First-principles data

At the G0W0 from r2SCAN level, SnWO4 [P213] (start: r²SCAN) shows a lowest direct r2SCAN+G0W0 bandgap of 5.76 eV and an energy of the minimum direct gap above Eg in r²SCAN-based G₀W₀ of 0.00 eV. When SnWO4 (P213) is measured, the band gap is 2.7 eV (β (cubic), direct, approximate).
According to G0W0 from r2SCAN, olivine-type LiScSiO4 (start: r²SCAN) has a lowest direct r2SCAN+G0W0 bandgap of 8.13 eV and an energy of the minimum direct gap above Eg in r²SCAN-based G₀W₀ of 0.00 eV.
According to G0W0 from r2SCAN, orthorhombic Tl2TiO5 [Pnma, no. 62] (start: r²SCAN) has a lowest direct r2SCAN+G0W0 bandgap of 1.78 eV and an energy of the minimum direct gap above Eg in r²SCAN-based G₀W₀ of 0.00 eV.
According to G0W0 from r2SCAN, monoclinic Hf2N2Po [C2/c, no. 15] (start: r²SCAN) has a lowest direct r2SCAN+G0W0 bandgap of 1.87 eV and an energy of the minimum direct gap above Eg in r²SCAN-based G₀W₀ of 0.09 eV.
According to G0W0 from r2SCAN, hexagonal ZnMoN2 [P63/mmc, no. 194] (start: r²SCAN) has a lowest direct r2SCAN+G0W0 bandgap of 2.13 eV and an energy of the minimum direct gap above Eg in r²SCAN-based G₀W₀ of 1.34 eV.
According to G0W0 from r2SCAN, tetragonal ScWO4Cl [P4/nmm, no. 129] has a lowest direct r2SCAN+G0W0 bandgap of 6.30 eV and an energy of the minimum direct gap above Eg in r²SCAN-based G₀W₀ of 0.00 eV.
At the G0W0 from r2SCAN level, B10O9N4 [P-6] (start: r²SCAN) shows a lowest direct r2SCAN+G0W0 bandgap of 7.20 eV and an energy of the minimum direct gap above Eg in r²SCAN-based G₀W₀ of 0.00 eV.
According to G0W0 from r2SCAN, KBiO3 [R-3] (start: r²SCAN) has a lowest direct r2SCAN+G0W0 bandgap of 3.31 eV and an energy of the minimum direct gap above Eg in r²SCAN-based G₀W₀ of 0.16 eV.
At the G0W0 from r2SCAN level, TaVO5 [Pnma] (start: r²SCAN) shows a lowest direct r2SCAN+G0W0 bandgap of 4.02 eV and an energy of the minimum direct gap above Eg in r²SCAN-based G₀W₀ of 0.03 eV.
According to G0W0 from r2SCAN, orthorhombic SbB3N3Br3 [Pmn21, no. 31] (start: r²SCAN) has a lowest direct r2SCAN+G0W0 bandgap of 4.20 eV and an energy of the minimum direct gap above Eg in r²SCAN-based G₀W₀ of 0.00 eV.
According to G0W0 from r2SCAN, Ca4TiN4 [P-1] (start: r²SCAN) has a lowest direct r2SCAN+G0W0 bandgap of 2.76 eV and an energy of the minimum direct gap above Eg in r²SCAN-based G₀W₀ of 0.14 eV.
At the G0W0 from r2SCAN level, tetragonal ZnInGaP4H4 [I-4, no. 82] (start: r²SCAN) shows a lowest direct r2SCAN+G0W0 bandgap of 3.14 eV and an energy of the minimum direct gap above Eg in r²SCAN-based G₀W₀ of 0.00 eV.
According to G0W0 from r2SCAN, tetragonal KInSe2 [I4/mcm, no. 140] (start: r²SCAN) has a lowest direct r2SCAN+G0W0 bandgap of 3.24 eV and an energy of the minimum direct gap above Eg in r²SCAN-based G₀W₀ of 0.05 eV. Experimentally, KInSe2 (C2/c) has an optical gap of 2.71 eV (at an unstated temperature, from a Tauc plot of absorption, on a film).
At the G0W0 from r2SCAN level, GaSb (start: r²SCAN) shows a lowest direct r2SCAN+G0W0 bandgap of 0.90 eV and an energy of the minimum direct gap above Eg in r²SCAN-based G₀W₀ of 0.00 eV. As measured, it has a band gap of 0.7 eV (ZnS type, 298 K).
According to G0W0 from r2SCAN, chalcopyrite LiGaTe2 [I-42d, no. 122] (start: r²SCAN) has a lowest direct r2SCAN+G0W0 bandgap of 3.04 eV and an energy of the minimum direct gap above Eg in r²SCAN-based G₀W₀ of 0.09 eV. When it is measured, the band gap is 2.31 eV (chalcopyrite).
At the G0W0 from r2SCAN level, orthorhombic La2Ga4O9 [Pbam, no. 55] (start: r²SCAN) shows a lowest direct r2SCAN+G0W0 bandgap of 5.21 eV and an energy of the minimum direct gap above Eg in r²SCAN-based G₀W₀ of 0.03 eV.
At the G0W0 from r2SCAN level, orthorhombic HgCdTeSe [I212121, no. 24] (start: r²SCAN) shows a lowest direct r2SCAN+G0W0 bandgap of 0.55 eV and an energy of the minimum direct gap above Eg in r²SCAN-based G₀W₀ of 0.00 eV.
According to G0W0 from r2SCAN, trigonal Ca4Mg2Sb2S3 [P-3m1, no. 164] (start: r²SCAN) has a lowest direct r2SCAN+G0W0 bandgap of 2.71 eV and an energy of the minimum direct gap above Eg in r²SCAN-based G₀W₀ of 0.54 eV.
At the G0W0 from r2SCAN level, monoclinic HoWO4Cl [C2/m, no. 12] (remark: 4f levels left out) shows a lowest direct r2SCAN+G0W0 bandgap of 6.43 eV and an energy of the minimum direct gap above Eg in r²SCAN-based G₀W₀ of 0.35 eV.
At the G0W0 from r2SCAN level, monoclinic Sr5Si2N6 [C2/c, no. 15] (start: r²SCAN) shows a lowest direct r2SCAN+G0W0 bandgap of 2.94 eV and an energy of the minimum direct gap above Eg in r²SCAN-based G₀W₀ of 0.17 eV.
At the G0W0 from r2SCAN level, orthorhombic MgCd2TeSe2 [Cmc21, no. 36] (start: r²SCAN) shows a lowest direct r2SCAN+G0W0 bandgap of 2.61 eV and an energy of the minimum direct gap above Eg in r²SCAN-based G₀W₀ of 0.00 eV.
According to G0W0 from r2SCAN, P2O5 [P41212] has a lowest direct r2SCAN+G0W0 bandgap of 7.99 eV and an energy of the minimum direct gap above Eg in r²SCAN-based G₀W₀ of 0.00 eV.
According to G0W0 from r2SCAN, orthorhombic LiNd4AlO8 [Cmmm, no. 65] (remark: 4f levels left out) has a lowest direct r2SCAN+G0W0 bandgap of 4.49 eV and an energy of the minimum direct gap above Eg in r²SCAN-based G₀W₀ of 0.00 eV.
At the G0W0 from r2SCAN level, CdAl3PbAs5 [P1] (start: r²SCAN) shows a lowest direct r2SCAN+G0W0 bandgap of 1.26 eV and an energy of the minimum direct gap above Eg in r²SCAN-based G₀W₀ of 0.00 eV.